When CuAl (P4/mmm, tetragonal) is calculated with r2SCAN+rVV10, the DOS within ~0.2 eV of EF is 0.269 states/eV per atom and the Fermi-surface average of vF is 8.960 10⁵ m/s. When RhMo (R-3m, rhombohedral) is calculated with PBE, the DOS within ~0.2 eV of EF is 0.944 states/eV per atom and the Fermi-surface average of vF is 5.798 10⁵ m/s. We ran PBE on ordered PbGe0.5Si2.5 (Cmm2, orthorhombic) (-0.8% axial strain in the [001] direction) (remark: doubtful) and found that its DOS within ~0.2 eV of EF is 0.062 states/eV per atom. We ran RPBE on WLa2Te6 (R-3, rhombohedral) (at a pressure of 1.5 GPa) and found that its DOS within ~0.2 eV of EF is 0.697 states/eV per atom. We ran LDA on Heusler Co2MnSi and found that its DOS within ~0.2 eV of EF is 0.423 states/eV per atom, its Fermi-surface average of vF is 3.922 10⁵ m/s, its spin polarisation near the Fermi level is 40.82 %, its modulus of rigidity (Hill average) is 119.4 GPa, its VRH Young's modulus is 310.9 GPa and its elastic stiffness constant C11 is 362.1 GPa. We ran revTPSS on hexagonal close-packed elemental magnesium and found that its DOS within ~0.2 eV of EF is 0.372 states/eV per atom and its Fermi-surface average of vF is 9.852 10⁵ m/s. When Si3GeSn2 (Imm2, orthorhombic) (+3% axial strain in the [010] direction) is calculated with WC, the DOS within ~0.2 eV of EF is 0.140 states/eV per atom. We ran PBE on PtPd3CuAl3 (P4mm) (-3.6% biaxial strain in the (100) plane) and found that its DOS within ~0.2 eV of EF is 0.407 states/eV per atom and its average in-plane normal stress (+ tensile, − compressive) is -1.244 GPa. When Co2IrNb (P4/mmm, tetragonal) is calculated with PBEsol, the DOS within ~0.2 eV of EF is 0.807 states/eV per atom and the Fermi-surface average of vF is 3.238 10⁵ m/s. We ran PBE+D3(BJ) on NbSSe (R3m, rhombohedral) and found that its DOS within ~0.2 eV of EF is 0.885 states/eV per atom, its Fermi-surface average of vF is 2.319 10⁵ m/s, its modulus of rigidity (Hill average) is 32.92 GPa, its VRH Young's modulus is 82.30 GPa, its elastic stiffness constant C11 is 170.0 GPa and its elastic stiffness constant C12 is 53.58 GPa. When NbHf2Sc (Pmm2, orthorhombic) ((001) plane strained biaxially by -0.75%) is calculated with PBE, the DOS within ~0.2 eV of EF is 0.952 states/eV per atom, the Fermi-surface average of vF is 2.876 10⁵ m/s, the E_strained − E_unstrained is 1.479 meV per atom and the average in-plane normal stress (+ tensile, − compressive) is -1.281 GPa. When VScSe2Te2 (P-6m2, hexagonal) ((0001) plane strained biaxially by +2%) is calculated with rSCAN, the DOS within ~0.2 eV of EF is 0.438 states/eV per atom, the spin polarisation near the Fermi level is 24.53 % and the max. atomic spin moment ms is 1.266 μB. When Sn2Ag3Co3 (P4mm, tetragonal) (at a pressure of 10 GPa) is calculated with PBEsol, the DOS within ~0.2 eV of EF is 0.708 states/eV per atom, the spin polarisation near the Fermi level is -22.94 % and the max. atomic spin moment ms is 0.435 μB. When CaCu5-type lanthanum pentanickel (P6/mmm, hexagonal) ((0001) plane strained biaxially by +1%) is calculated with PBEsol, the DOS within ~0.2 eV of EF is 1.047 states/eV per atom, the spin polarisation near the Fermi level is -23.23 %, the max. atomic spin moment ms is 0.294 μB, the E_strained − E_unstrained is 2.278 meV per atom and the average in-plane normal stress (+ tensile, − compressive) is 2.585 GPa. We ran WC on D019 Fe3Ge (P63/mmc, hexagonal) and found that its DOS within ~0.2 eV of EF is 0.703 states/eV per atom, its spin polarisation near the Fermi level is -24.76 % and its max. atomic spin moment ms is 2.098 μB. Experimentally, Fe3Ge (P63/mmc) has an ordered moment of 2 μB (hexagonal kagome, Mn3Sn type, for Fe). When Ni3Te2 (P21/m, monoclinic) (+1% equibiaxial strain in (001), other strain components zero) is calculated with rSCAN, the DOS within ~0.2 eV of EF is 0.771 states/eV per atom.